SrNiIn4 (space group Cmcm), (110) surface, 8.6 Å film | SOGGA | vacuum work function 3.36 eV
Zr2Ti4MoN7 (space group No. 12), (100) face, 9.6 Å film | HSE | vacuum work function 2.85 eV
TaSiTe (space group P4/nmm), sheet, 2 layers | r2SCAN+rVV10 | vacuum work function 4.31 eV
Sb5Se8 (space group No. 216), (001) face, 5.8 Å film | r2SCAN+D4+SOC | vacuum work function 4.76 eV
Mo3Co3Al2 (space group No. 155), (10-10) face, 6.0 Å film | GGA-PBEsol | vacuum work function 4.63 eV
Zr3Te, slab cut parallel to the (110) plane, about 10 Å thick | r²SCAN | vacuum work function 3.77 eV
Hf4MnRh3 (space group P4/mmm), (110) surface, 11.4 Å film | GGA-PBEsol | vacuum work function 4.25 eV
FeNi6 (space group No. 148), (10-11) face, 8.2 Å film | r2SCAN+rVV10 | vacuum work function 4.52 eV
AuCu3 (space group No. 139), (100) face, 7.4 Å film | r2SCAN+SOC | vacuum work function 4.63 eV
copper bismuth oxide (Bi2CuO4) (space group No. 139), (100) face, 9.8 Å film | GGA-PBEsol | vacuum work function 4.81 eV; vs measured: Bi2CuO4 (P4/ncc): work function = 5.79 eV (film, UPS secondary-electron cutoff)
SrAuBi (space group P-6m2), (11-20) surface, 9.5 Å film | HLE17 | vacuum work function 3.88 eV
ZrTiSi, slab cut parallel to the (001) plane, about 7 Å thick (on the ordered crystal's own axes), with V for the outermost Zr | r²SCAN (remark: doubtful) | vacuum work function 3.94 eV
Y3PdAg2 (space group No. 123), (110) face, 5.0 Å film | r²SCAN | vacuum work function 3.12 eV
Nb2C (space group P-3m1), (11-20) surface, 7.8 Å film | GGA-PBEsol | vacuum work function 3.44 eV
Sr2Cu3Al6 (space group No. 189), (10-10) face, 13.4 Å film | v2-sregTM | vacuum work function 3.03 eV
BaSr2Au6 (space group No. 191), (10-10) face, 7.1 Å film | GGA-PBEsol | vacuum work function 3.57 eV
SrYO (space group No. 12), (110) face, 7.8 Å film | r2SCAN+D3(BJ)-ATM | vacuum work function 2.54 eV
Pd8SbSe2 (space group No. 12), (100) face, 7.0 Å film | HSE (remark: doubtful: the k-mesh, or the interpolation on it, may be too coarse) | vacuum work function 4.79 eV
Ti2Mo2Rh (space group No. 139), (110) face, 6.6 Å film | GGA-PBEsol | vacuum work function 4.51 eV
La3FeC3 (space group No. 63), (010) face, 10.6 Å film | HSE03 (remark: doubtful) | vacuum work function 2.30 eV
Pd6SnTe2 (space group No. 189), (10-10) face, 6.4 Å film | r²SCAN | vacuum work function 4.51 eV
Sr2Pd2Al (space group No. 43), (100) face, 10.2 Å film | optB88-vdW | vacuum work function 3.00 eV
Ba4TeI4 (space group No. 12), (010) face, 9.7 Å film | GGA-PBEsol | vacuum work function 2.30 eV
La5Sn2Ge (space group Pbam), (010) surface, 6.3 Å film | mBEEF | vacuum work function 2.54 eV